Calculated properties

Task: estimate the optB88-vdW result for La2InPbSi2 [Imm2] (remark: doubtful: it includes the strain energy of another functional's geometry).
Answer: formation energy -0.36 eV per atom

Task: estimate the r²SCAN result for Hf₂ZrSiO₈ [I4̄m2, No. 119] (remark: doubtful: it includes the strain energy of another functional's geometry).
Answer: formation energy -3.48 eV per atom

Q: What does MACE-MPA-0 (machine-learned potential) give for WRe [Cmmm, No. 65]?
A: The formation energy is 0.13 eV per atom.

Task: estimate the PET-MAD-S 1.6+D3(BJ) (machine-learned potential) result for BaSrF2I2 [R-3m].
Answer: formation energy -3.01 eV per atom

Q: What does GGA-PBEsol give for V₂WTa₂C₅ [R3̄m, No. 166]?
A: The formation energy is -0.41 eV per atom.

Q: What does GGA-PBE give for Al₄P₂AsSb [Pmm2, No. 25]?
A: The formation energy is -0.44 eV per atom.

Task: estimate the GGA-PBEsol result for Zn₆S₃SeTe₂ [P3m1, No. 156].
Answer: formation energy -0.59 eV per atom

Q: What does optB88-vdW give for Pb₂SeCTe₅ [P3m1, No. 156] (remark: doubtful: it includes the strain energy of another functional's geometry)?
A: The formation energy is 0.36 eV per atom.

Task: estimate the GGA-PBEsol result for Ti₆BSnSi [P6̄, No. 174].
Answer: formation energy -0.58 eV per atom

Q: What does GGA-PBE give for NaCoZr2Cl11 [C2/m]?
A: The formation energy is -1.48 eV per atom.

Task: estimate the r²SCAN result for NbMoO₅ [Amm2, No. 38] (remark: doubtful: it includes the strain energy of another functional's geometry).
Answer: formation energy -2.49 eV per atom

Experimentally, VN (Fm-3m) has a formation enthalpy of -220 kJ/mol, or -1.14 eV/atom.
Q: What does revPBE give for WC-type VN?
A: The formation energy is -1.04 eV per atom.

Q: What does r²SCAN give for ZrWS2 [Pmm2] (remark: doubtful: it includes the strain energy of another functional's geometry)?
A: The formation energy is -0.88 eV per atom.

Task: estimate the GGA-PBEsol result for LaBiAl₂O₆ [P4₂/mcm, No. 132].
Answer: formation energy -2.77 eV per atom

Task: estimate the MACE-MPA-0 (machine-learned potential) result for Ti₂SnGeO₈ [Cmm2, No. 35].
Answer: formation energy -2.45 eV per atom

Q: What does GGA-PBEsol give for TiWNS [P6̄m2, No. 187]?
A: The formation energy is -0.88 eV per atom.

Measurements on CsPbI3 (Pnma) find a formation enthalpy of -538.9 kJ/mol (solution calorimetry in DMSO).
Q: What does GGA-PBEsol give for δ-CsPbI3 [Pnma]?
A: The formation energy is -1.21 eV per atom.

Q: What does GGA-PBEsol give for Pd₂Au₃In₂Si₃ [P2/m, No. 10]?
A: The formation energy is -0.19 eV per atom.

Q: What does PBE+U give for Ba₅SrMn₆O₁₈ [P6̄m2, No. 187]?
A: The formation energy is -2.49 eV per atom.

Q: What does MACE-MPA-0 (machine-learned potential) give for Zn5S3Se2 [Imm2]?
A: The formation energy is -0.53 eV per atom.

Task: estimate the GGA-PBEsol result for NbTi₂Al₆ [C222, No. 21].
Answer: formation energy -0.13 eV per atom

Q: What does RPBE give for Pb₂ZrTiO₆ [Amm2, No. 38] (remark: doubtful: it includes the strain energy of another functional's geometry)?
A: The formation energy is -2.22 eV per atom.

Task: estimate the PET-OMat-S (machine-learned potential) result for Hf₆BSnSi [P6̄, No. 174].
Answer: formation energy -0.46 eV per atom

Q: What does r²SCAN give for CaZnO₂ [Cmmm, No. 65]?
A: The formation energy is -2.30 eV per atom.